{"compound": "thallium copper selenide (TlCu₄Se₃)", "space_group": "P4/mmm", "method": "r²SCAN", "cell volume per atom [Å3/atom]": 19}
{"compound": "WMoN2", "space_group": "R3", "system": "+2.4% biaxial strain in the (11-20) plane", "method": "MACE-MPA-0 (machine-learned potential)", "cell volume per atom [Å3/atom]": 10}
{"compound": "BaBiS2F", "space_group": "P4/nmm", "method": "rev-vdW-DF2", "cell volume per atom [Å3/atom]": 25}
{"compound": "Tl₂Ga₂SeTe₃", "space_group": "Fmm2", "system": "-1.5% uniaxial strain along [100]", "method": "PBEsol", "cell volume per atom [Å3/atom]": 28}
{"compound": "barium calcium titanium oxide (BaCa₂Ti₃O₉)", "space_group": "Cmmm", "system": "+1% biaxial strain in the (100) plane", "method": "PBEsol", "cell volume per atom [Å3/atom]": 12}
{"compound": "lithium manganese vanadium oxide (Li₂MnV₃O₈)", "space_group": "P6₃mc", "method": "MACE-MPA-0 (machine-learned potential)", "cell volume per atom [Å3/atom]": 11}
{"compound": "mohite (dicopper tin trisulfide)", "system": "-2.4% uniaxial strain along [010]", "method": "PBEsol", "cell volume per atom [Å3/atom]": 19, "measured": "unstrained Cu2SnS3 (Cc): volume = 20.11 Å³/atom (diffraction)"}
{"compound": "Er5Ni2In4", "space_group": "Pbam", "method": "PBE", "cell volume per atom [Å3/atom]": 23}